[r²SCAN] CdZnSSe [R3m]: theoretical largest energy gap near the Fermi level = 1.720 eV, theoretical E_gap (HOMO-LUMO) = 1.720 eV [measured: Cd0.5Zn0.5S0.5Se0.5 (wurtzite, P63mc): band gap 2.45 eV (film, 300 K, optical transmission)]
[HSE] MgZnO₂ [P4/mmm]: theoretical largest energy gap near the Fermi level = 3.444 eV, theoretical E_gap (HOMO-LUMO) = 3.444 eV [measured: MgZnO2 (alloy, P63mc): band gap 4.5 eV (film)]